| formula | symmetry | case | functional | remark | result | lab value |
|---|---|---|---|---|---|---|
| Ga2AlN2Sb | Cm | - | N12 | - | density of states within about 0.4 eV of the Fermi level 0.186 states/eV per atom | - |
| WO3 | Pbcm, #57 | -1.5% uniaxial strain along [100] | DFT-PBEsol | - | volume 14 Å³/atom | unstrained WO3 (P21/c): volume = 13.22 Å³/atom (diffraction) |
| Mg5S4Te | I-4m2 | +2% biaxial strain in the (001) plane | DFT (r2SCAN) | - | calculated smallest direct gap 2.676 eV | - |
| AlNiAgTi | F-43m, #216 | on the lattice of TiRhNiAl | BEEF-vdW | - | net magnetic moment 0.0 μB/atom | - |
| BiAgSrBa | F-43m, #216 | +1.5% biaxial strain in the (111) plane | DFT-PBEsol | - | lowest optical phonon at the zone centre (negative if imaginary) 46.79 cm⁻¹ | - |
| Zn2MgSe2Te | Cm, #8 | - | WC | - | calculated band gap 0.4 eV | - |
| YFeO3 | R-3c | on the lattice of LaFeO3 | r2SCAN+SOC | - | largest spin moment on one atom 4.164 μB; largest orbital moment on one atom, in size 0.013 μB | - |
| CoV3Hf2 | R-3m, #166 | - | HSEsol+SOC | - | density of states within about 0.2 eV of the Fermi level 0.326 states/eV per atom | - |
| ordered CdS0.4Te0.6 | Imm2, #44 | - | DFT (r2SCAN) | - | lowest optical phonon at the zone centre (negative if imaginary) 30.51 cm⁻¹; mean lattice thermal conductivity at 300 K 3.417 W/(m K); mean lattice thermal conductivity at 300 K with a single isotope of each element 3.456 W/(m K) | - |
| BiSbV2O8 | P2, #3 | - | DFT (r2SCAN) | without LO-TO splitting | highest zone-center phonon frequency 902 cm-1 | - |
| Zr5Ni3 | P4/mmm | - | DFT-PBEsol | - | bulk modulus 130 GPa | - |
| MgSiN2 | Cm, #8 | - | hybrid DFT (HSE06) | - | calculated smallest direct gap 3.814 eV | MgSiN2 (Pna21): smallest direct gap = 6.35 eV (film, optical transmittance) |
| TlLaNa2I6 | R3, #146 | at 2 GPa | DD-RSH-CAM | - | calculated smallest direct gap 4.544 eV | - |
| ZnRh2Si2 | P4/mbm, #127 | - | HISS | doubtful: it relaxed to a cell whose proportions differ from the given one's by over 8% | volume 13 Å³/atom | - |
| YLiSTe | P3m1, #156 | - | LDA+SOC | without LO-TO splitting | highest zone-center phonon frequency 400 cm-1 | - |
| Na4Se3S | P3m1 | - | DFT (LDA) | - | volume 23 Å³/atom | - |
| rhombohedral graphite (C) | - | - | BEEF-vdW | doubtful: it relaxed to a cell whose proportions differ from the given one's by over 8% | volume 10 Å³/atom | volume = 8.74 Å³/atom (diffraction) |
| ordered In0.75Ga0.25N | R-3m, #166 | - | HISS | - | calculated smallest direct gap 2.510 eV | - |
| Ca4HgO5 | I4/m | - | DFT-PBEsol | - | volume 14 Å³/atom | - |
| ordered Sn0.4Si0.2Ge0.4 | R3m, #160 | at 4 GPa | DFT-PBEsol | - | volume 25 Å³/atom | - |
| GaZnLa | Ima2, #46 | on the lattice of LaZnAl | HISS | - | density of states within about 0.2 eV of the Fermi level 0.306 states/eV per atom | - |
| Ni2Sc2Si | Immm, #71 | -2.25% biaxial strain in the (001) plane, other dimensions held | hybrid DFT (HSE06) | without LO-TO splitting | highest zone-center phonon frequency 415 cm-1 | - |
| Ni2Si | P-62m | - | DFT (r2SCAN) | without LO-TO splitting | highest zone-center phonon frequency 407 cm-1 | - |
| CH4 | C2/c | at 2 GPa | r2SCAN+D3(BJ) | - | volume 7 Å³/atom | - |
| La4SeS3At4 | Cm | - | r2SCAN+rVV10+SOC | doubtful: it includes the strain energy of another functional's geometry | formation energy -2.0 eV/atom | - |
| Hg5Zn2Se7 | I-4m2 | - | DFT-PBEsol | - | shear modulus (Hill average) 17.06 GPa; Young's modulus (Hill average) 46.37 GPa; elastic constant C11 81.69 GPa; elastic constant C12 33.17 GPa; elastic constant C13 48.69 GPa; elastic constant C33 69.35 GPa | - |
| Al6WO12 | R-3 | - | vdW-DF-cx | doubtful | mean electron effective mass 6.44 m_e | - |
| IrNi | Pm-3m | - | DFT-PBEsol | without LO-TO splitting | highest zone-center phonon frequency 242 cm-1 | - |
| SnCdCu2SeS3 | Cm, #8 | - | MACE-MPA-0 (machine-learned potential) | - | bulk modulus 57 GPa | - |
| Cd2GeS4 | I-4, #82 | on the lattice of Cd2GeSe4 | DFT-PBEsol | without LO-TO splitting | highest zone-center phonon frequency 348 cm-1 | - |
| HfZr3In2 | P-3m1 | - | DFT-PBEsol | - | density of states within about 0.4 eV of the Fermi level 1.020 states/eV per atom; shear modulus (Hill average) 51.06 GPa; Young's modulus (Hill average) 132.7 GPa; highest zone-centre vibration of the computed cell 208.4 cm⁻¹; energy of mixing from Zr2In and Hf2In in the P63/mmc structure -0.018 meV/atom; Poisson's ratio (Hill average) 0.299 | - |
| MgSiAsP | I212121, #24 | - | DFT-PBEsol | without LO-TO splitting | highest zone-center phonon frequency 464 cm-1 | - |